Ti6Nb3Ni2Pd in Cmmm; WC; DOS within ~0.4 eV of EF 1.115 states/eV per atom
trigonal Ga3Pd2 in #164; PBEsol; DOS within ~0.2 eV of EF 0.279 states/eV per atom; isotropic shear modulus μ (Hill approximation) 42.33 GPa; aggregate Young's modulus Y (VRH) 113.8 GPa; C11 172.0 GPa; C12 86.75 GPa; C13 91.92 GPa
Sb4Te4I3Cl in Cm; PET-OMat-S+D3(BJ) (machine-learned potential); wavenumber of the lowest-lying optical phonon at the Brillouin zone centre (negative if imaginary) 23.94 cm⁻¹
orthorhombic lead dibromide, at a pressure of 2 GPa; r²SCAN; a-axis length 7.893 Å; b-axis lattice constant 4.700 Å; lattice parameter c 9.456 Å; calculated density 6.950 g cm⁻³; avg. NN distance rNN 2.996 Å; distance from lead to the closest atom in its first coordination shell 2.985 Å [expt.: PbBr2 (Pnma): a = 8.068, b = 4.767, c = 9.466 Å (on the paper's own axes); PbBr2 (Pnma) at ambient pressure: density 6.66 g/cm³]